DFT results

VS3 (P21/m)
functional: Boltzmann equation in r²SCAN+rVV10
remark: without scattering by spins
maximum-to-minimum directional phonon thermal conductivity ratio at 300 K from vdW-corrected r²SCAN: 10.5
minimum principal component of κph(300 K) from the BTE at the r²SCAN level: 1.25 W/m-K
directionally averaged lattice thermal conductivity κL at 300 K from the r2SCAN phonon BTE: 7.91 W/m-K

cubic arsenic (As) (Pm-3m, #221)
functional: r²SCAN+rVV10
volume: 19.6 A^3/atom
expt.: As (R-3m): volume = 21.30 Å³/atom (4 K, diffraction)

anti-Ruddlesden-Popper OSb2Sr4
functional: G0W0@r²SCAN
onset of fast impact ionization (II) by conduction electrons in one-shot GW: 5.32 eV
theoretical G0W0 band gap used for the impact ionization rates: 2.05 eV
G0W0 onset energy for rapid impact ionization by hot holes: 8.0 eV
G_0W_0 lifetime τe at E − E_CBM = 15 eV: 0.40 fs

LaY2Pd (Pnma)
functional: r²SCAN
heat of formation: -0.46 eV per atom

orthorhombic BaMg2O3 (Cmc2_1, #36)
functional: r²SCAN
incompressibility: 94 GPa

tetragonal BCuHg2S4 (I-4, #82)
functional: full matrix elements in PBEsol, on HSE06's bands
electron mobility calculated with full electron–phonon matrix elements: 530 cm²/(V s)

orthorhombic yttrium manganate
functional: HSE
theoretical bandgap: 2.72 eV
expt.: YMnO3 (P63cm): optical gap = 1.35 eV (powder, absorption edge)

monoclinic Ag2Al2SeTe3 (C2, #5)
functional: HSEsol, of the electrons alone, at long wavelengths
birefringence: 0.038
optical index n: 2.647

monoclinic S3Sc6Se (P2_1/m, #11)
functional: r²SCAN
remark: the magnetic order is undecided
net magnetization: 0.07 μB/atom

orthorhombic B2CaIrRu2 (Cmmm, #65)
functional: r²SCAN
shear modulus G: 115 GPa
Young's modulus of elasticity: 295 GPa

orthorhombic C3NbTa2 (Immm, #71)
functional: isotropic Eliashberg theory in r²SCAN
isotropic Eliashberg Tc (r2SCAN): 10.9 K

Mg2GeSiN4 (Pmn21)
functional: r²SCAN, without spin-orbit coupling, over all directions
average electron effective mass: 0.31 m_0

orthorhombic Cd4S3Se (Pmn2_1, #31)
functional: strained cells' stresses (r²SCAN+rVV10)
AMSET input longitudinal modulus: 81 GPa

rhombohedral C2CdK2O6 (R-3m, #166)
functional: r²SCAN
shear modulus G: 17 GPa
Young's modulus of elasticity: 47 GPa

monoclinic BiPb2Se2Te2 (C2/m, #12)
functional: r²SCAN+rVV10
theoretical bandgap: 0.00 eV

Sc4SbTe4 (C2/m), (101) surface
functional: r²SCAN+rVV10
γ_surf: 0.57 J m⁻²

monoclinic S6Sc3Y (P2_1/m, #11)
functional: HSE
theoretical direct gap Eg^dir: 1.53 eV

monoclinic S3SeSr4 (C2/m, #12)
functional: r²SCAN+rVV10
largest principal value of the r2SCAN BTE lattice thermal conductivity tensor at 300 K: 8.11 W/m-K

orthorhombic N8Si5Sr2 (Pmn2_1, #31)
functional: r²SCAN
volume: 12.1 A^3/atom

Ba2Nb2O7 (Cmcm), (010) surface
functional: r²SCAN
ionization potential: 7.16 eV

Lu6FeBi2 (P-62m), (21-30) surface
functional: r²SCAN+rVV10
γ_surf: 1.17 J m⁻²

tetragonal NiV (110) (P4/mmm, #123), NSP calculation
functional: r²SCAN
workfunction: 4.38 eV

Cd4Te3Se (Pmm2)
functional: HSEsol
heat of formation: -0.58 eV per atom

spinel ZnGa2O4 (Fd-3m)
functional: G0W0@r²SCAN (with r²SCAN's spin-orbit coupling added)
minimum vertical band gap from one-shot GW with spin-orbit coupling: 5.23 eV
theoretical difference between the direct and fundamental band gaps (G0W0+SOC): 0.25 eV